Crystal & Space group & Functional & Remark & Cell volume per atom [Å3/atom] & experiment \\
\hline
monoclinic Na2YScSe4 & P2/m & PET-OMat-S (machine-learned potential) & - & 25 & - \\
AuPd$_{5}$V$_{2}$ & I4/mmm, #139 & r2SCAN & not the ground state & 15 & - \\
Fe$_{3}$Ta$_{2}$La & P4/mmm, #123 & r2SCAN & - & 16 & - \\
GaCu$_{8}$SiGe & Imm2, #44 & PBEsol & - & 12 & - \\
hexagonal Hf6CrSnPb & P-6 & PBEsol & - & 21 & - \\
Al$_{8}$Pd$_{7}$Ni & R3, #146 & r2SCAN & - & 14 & - \\
SnSSe & C2/m & rVV10 & - & 25 & - \\
Zn$_{3}$Cd$_{3}$S$_{2}$Se$_{4}$ & Pm, #6 & PBEsol & - & 24 & - \\
NiPdRu$_{2}$Ge$_{4}$ & Pm, #6 & HSE12 & - & 15 & - \\
Mo$_{3}$CrC$_{2}$ & Fmm2, #42 & PBEsol & - & 11 & - \\
Fe10Co12AlIn & C2/m & PET-OMat-S (machine-learned potential) & - & 12 & - \\
ZnCaGe & P6$_{3}$/mmc, #194 & r2SCAN & - & 22 & - \\
ordered TiMn$_{4}$Al$_{0.75}$Ga$_{0.25}$ & P$\bar{4}$3m, #215 & PBEsol & - & 12 & - \\
Al$_{3}$Sr$_{2}$ & Cmcm, #63 & HSE06 & - & 30 & - \\
4H-silver monoiodide & - & HSE06+D3 & - & 33 & AgI (P6mm): volume = 34.45 Å³/atom (diffraction) \\
ZnPtSr & P$\bar{6}$2m, #189 & r2SCAN & - & 22 & - \\
In$_{6}$MgCa$_{2}$ & P$\bar{3}$m1, #164 & PBEsol & - & 26 & - \\
HgInAuAg$_{5}$Mg$_{4}$ & P2/m, #10 & GAM & - & 20 & - \\
cadmium(II) selenide & P4$_{2}$/mnm, #136 & r2SCAN & - & 30 & CdSe (P63mc): volume = 28.05 Å³/atom (diffraction) \\
In$_{5}$AgNi$_{2}$Pd$_{2}$ & P3m1, #156 & r2SCAN+rVV10 & - & 18 & - \\
Ni$_{3}$Ba & P6$_{3}$/mmc, #194 & PET-OMat-S (machine-learned potential) & - & 20 & - \\
Sn3Ge2S2Se8 & Cm & HSE06+D3 & - & 25 & - \\
ordered SrNi$_{2}$Mg$_{2.5}$Zn$_{0.5}$ & Cmmm, #65 & PET-OMat-S (machine-learned potential) & - & 20 & - \\
ordered Mg$_{0.5}$Zn$_{0.5}$LaSn & Immm, #71 & PBEsol & doubtful: it relaxed to a cell whose proportions differ from the given one's by over 8% & 27 & - \\
Mg$_{3}$SrBa$_{2}$O$_{6}$ & C2, #5 & rigid-ion Morse (force field) & - & 17 & - \\
PtLiNa$_{3}$O$_{4}$ & Cm, #8 & MACE-MPA-0 (machine-learned potential) & - & 14 & - \\
ordered Cd$_{0.2}$Hg$_{0.4}$Zn$_{0.4}$Se & I$\bar{4}$m2, #119 & r2SCAN+D4 & - & 26 & - \\
Nb$_{2}$MgS$_{4}$ & Pnnm, #58 & r2SCAN & - & 18 & - \\
baryte-type caesium permanganate & - & MACE-MPA-0 (machine-learned potential) & doubtful: it relaxed to a cell whose proportions differ from the given one's by over 8% & 21 & volume = 19.32 Å³/atom (diffraction) \\
SrZn2InGa & I4mm & r2SCAN & - & 22 & - \\
ZnAu$_{2}$PtSc$_{4}$ & R$\bar{3}$m, #166 & PBEsol & - & 18 & - \\
CoMo$_{2}$Nb$_{2}$Ti & I4/mmm, #139 & HSE06 & - & 15 & - \\